Calculated properties

Within HSE06@PBE, trigonal In2MoO6 (P-31m, No. 162) is found to have a computed maximum bandgap in the neighbourhood of the Fermi energy of 3.646 eV and a computed occupied-unoccupied gap of 3.646 eV.

Within LDA, the point defect V_P^× (site 2 of 5) in a sheet of Ge5SiAsP5 (36-site supercell) is found to have a computed maximum bandgap in the neighbourhood of the Fermi energy of 0.535 eV and a computed occupied-unoccupied gap of 0.000 eV.

Within HSE06@PBE, trigonal Ga4TeSe2S (P3m1, No. 156) is found to have a computed maximum bandgap in the neighbourhood of the Fermi energy of 0.975 eV and a computed occupied-unoccupied gap of 0.975 eV.

2H-molybdenum(IV) selenide was studied in B3LYP, where its computed maximum bandgap in the neighbourhood of the Fermi energy equals 1.706 eV and its computed occupied-unoccupied gap equals 1.706 eV. In experiments on it, the band gap is 1.2 eV (single crystal, optical absorption).

The point defect Si_Al (site 3 of 3) in rhombohedral Al7Te10 (R32, No. 155) (on 1 of 14 sublattice sites) was studied in PBEsol (remark: doubtful: the moment doesn't fit the electron count, so bands are partly filled on this k-mesh), where its computed maximum bandgap in the neighbourhood of the Fermi energy equals 0.962 eV and its computed occupied-unoccupied gap equals 0.000 eV.

Within TPSS, the point defect Bi_Mg in tetragonal ordered Mg0.5Cd0.5Te (P-4m2, No. 115) (on 1 of 8 sublattice sites) is found to have a computed maximum bandgap in the neighbourhood of the Fermi energy of 1.501 eV and a computed occupied-unoccupied gap of 0.000 eV.

Within LDA, a neutral H interstitial in Pb2ClI3 (P3m1) (36-atom cell) (remark: doubtful: the moment doesn't fit the electron count, so bands are partly filled on this k-mesh) is found to have a computed maximum bandgap in the neighbourhood of the Fermi energy of 1.810 eV and a computed occupied-unoccupied gap of 0.000 eV.

Within mBJ, monoclinic Mg2Cd2SeTe3 (Cm, No. 8) is found to have a computed maximum bandgap in the neighbourhood of the Fermi energy of 2.255 eV and a computed occupied-unoccupied gap of 2.255 eV.